Computed values

compound	symmetry	case	method	result	measured
Li3CuI4	Amm2	-	PBEsol	computed min. direct gap 2.293 eV	-
AgAlSiTe2Se2	P1, #1	-	HLE17	hole conductivity effective mass (directional harmonic mean) 1.624 m_0	-
MnZn	P4/mmm, #123	-	vdW-DF-cx	average volume per atom 13 Å³ per atom	MnZn (Pm-3m): volume = 14.47 Å³/atom (diffraction)
huntite-type YAl3B4O12	-	4 GPa	HSE06	electron effective mass 2.00 m_0	-